| crystal | space group | case | experiment | functional | remark | result |
|---|---|---|---|---|---|---|
| Hf$_5$N$_3$Tl$_2$ | R$\bar{3}$m | - | - | r2SCAN | - | lattice constant a 3.222 Å; cell parameter along the c axis 52.51 Å; crystal density 14.18 g/cc; ⟨d$_{NN}$⟩ 2.418 Å |
| Mg2Zn3S5 | Imm2 | +1% uniaxial strain along [010] | - | r2SCAN | - | hole conductivity effective mass (directional harmonic mean) 0.546 m_e; strain energy per atom 0.493 meV per atom; stress along the uniaxial loading direction (positive for tension) 0.766 GPa |
| Mo2CoNi2Si4 | P3m1 | - | - | PBEsol | - | formation energy -0.2 eV atom⁻¹ |
| ScPt2Co | P4/mmm | - | - | HSE06 | doubtful: it includes the strain energy of another functional's geometry | formation energy -1.0 eV atom⁻¹ |
| MnS$_3$Se$_3$Sn$_2$ | Cm | ε$_{biax}$ = +0.5% in the (001) plane | - | HSE06 | - | computed energy band gap 0.3 eV |
| inverse Heusler CoFe$_2$Ge | - | +2% equibiaxial strain in (110), other strain components zero | - | PBEsol | - | orbital part of the moment on the most strongly magnetic element 0.037 Bohr magnetons; strain energy per atom 13.68 meV per atom; mean in-plane stress σ$_∥$ (positive = tensile) 9.295 GPa |
| AuClS$_2$ | C222$_1$ | +0.5% [100] uniaxial strain | - | PBEsol+D3 | - | electron effective mass 0.44 m_e |
| PdPtNiTe6 | P312 | - | - | MACE-MPA-0 (machine-learned potential) | - | atomic volume 25 Å³/atom |
| ZrWGe | P4/nmm | - | - | PBEsol | - | computed energy band gap 0.0 eV |
| Co$_4$MoNb$_5$Ni$_2$ | Imm2 | - | - | TM | doubtful: it includes the strain energy of another functional's geometry | formation energy 0.0 eV atom⁻¹ |
| As$_4$CsKMg$_4$Na$_2$ | I4mm | - | - | TASK | doubtful | hole conductivity effective mass (directional harmonic mean) 0.760 m_e |
| YNaPb2S4 | P2/m | - | - | HSE06 | - | computed energy band gap 1.9 eV |
| B2 InRh | - | +1.5% strain along the [111] axis, no transverse cell relaxation | - | r²SCAN+rVV10 | - | computed energy band gap 0.0 eV |
| AlAsGaP | P3m1 | ε$_{biax}$ = +3% in the (0001) plane | - | PBEsol | - | computed energy band gap 0.7 eV |
| Sc6WO12 | R-3 | +1.2% biaxial strain in the (0001) plane | unstrained Sc6WO12 (R-3): volume = 11.64 Å³/atom (diffraction) | HSE06 | - | atomic volume 12 Å³/atom |
| MnFe2Pt2Ni | P4/mmm | - | - | AM05 | not the ground state | formation energy -0.1 eV atom⁻¹ |
| As$_3$Ga$_3$InSb | P3m1 | - | - | BEEF-vdW | - | K$_0$ 49 GPa |
| HfSnS4 | P2/m | on the lattice of SnPtS4 | - | r²SCAN+rVV10 | - | electronic DOS in a window of about ±0.2 eV centered on the Fermi energy 0.029 states/eV per atom |
| ordered Hf$_{1.5}$Zr$_{0.5}$C | Pm | - | - | MN12-L | - | electronic DOS in a window of about ±0.2 eV centered on the Fermi energy 0.515 states/eV per atom |
| stannite-type Cu$_2$GeHgS$_4$ | - | ε$_{biax}$ = +2% in the (100) plane | unstrained Cu2GeHgS4 (high-temperature orthorhombic, Pmn21): band gap = 1.6 eV | SG4 | - | computed energy band gap 0.0 eV |
| CoGa$_2$Hf$_6$ | P$\bar{6}$2m | under an applied pressure of 8 GPa | - | vdW-DF2 | - | electronic DOS in a window of about ±0.2 eV centered on the Fermi energy 1.070 states/eV per atom |
| C4H12Br4CuN2 | C2/c | at 9 GPa | - | LDA | - | magnetic moment 0.0 μB per atom |
| S$_6$Sn$_3$Te$_2$Ti | P3m1 | - | - | rev-vdW-DF2 | - | atomic volume 24 Å³/atom |
| Hg$_3$S$_6$Se$_2$Zn$_5$ | P3m1 | ε$_{biax}$ = +0.8% in the (0001) plane | - | r2SCAN | - | lattice constant a 3.991 Å; cell parameter along the c axis 26.48 Å; crystal density 5.814 g/cc; ⟨d$_{NN}$⟩ 2.409 Å; min. Se–1NN distance 2.439 Å; longest Se–neighbour distance in the first coordination sphere 2.624 Å |
| AlBaBiS$_4$ | C2/m | - | - | LDA | doubtful | electron effective mass 0.43 m_e |
| Rh3Ni | P63/mmc | at 8 GPa | - | PBEsol | - | lattice constant a 5.237 Å; cell parameter along the c axis 4.230 Å; crystal density 12.14 g/cc; ⟨d$_{NN}$⟩ 2.583 Å |
| SiTe$_2$ | I4/mcm | under an applied pressure of 3 GPa | SiTe2 (CdI2 type, P-3m1) at ambient pressure: density = 4.39 g/cm³ (pycnometry) | r2SCAN | - | lattice constant a 6.523 Å; cell parameter along the c axis 7.114 Å; crystal density 6.216 g/cc; ⟨d$_{NN}$⟩ 2.907 Å; min. Si–1NN distance 3.044 Å; longest Si–neighbour distance in the first coordination sphere 3.044 Å |
| NbNi$_8$ | I4/mmm | - | - | PBEsol | - | magnetic moment 0.1 μB per atom |
| FeZn2Al6 | P-62m | -0.5% biaxial strain in the (0001) plane | - | PET-OMat-S (machine-learned potential) | - | strain energy per atom 0.376 meV per atom; mean in-plane stress σ$_∥$ (positive = tensile) -0.796 GPa |
| C$_4$H$_5$NO$_4$S | P$\bar{1}$ | ε$_{biax}$ = +3% in the (001) plane | - | HSE06+D3 | - | longest N–neighbour distance in the first coordination sphere 1.044 Å |
| PtSCl2 | P-1 | +2.4% biaxial strain in the (100) plane | - | GLLB-SC | - | computed energy band gap 3.0 eV |
| Ga$_3$In$_5$Se$_4$Te$_4$ | P3m1 | ε$_{biax}$ = -1.5% in the (0001) plane | - | HSE06+D3 | - | computed smallest direct gap 0.897 eV; strain energy per atom 4.188 meV per atom; mean in-plane stress σ$_∥$ (positive = tensile) -1.359 GPa |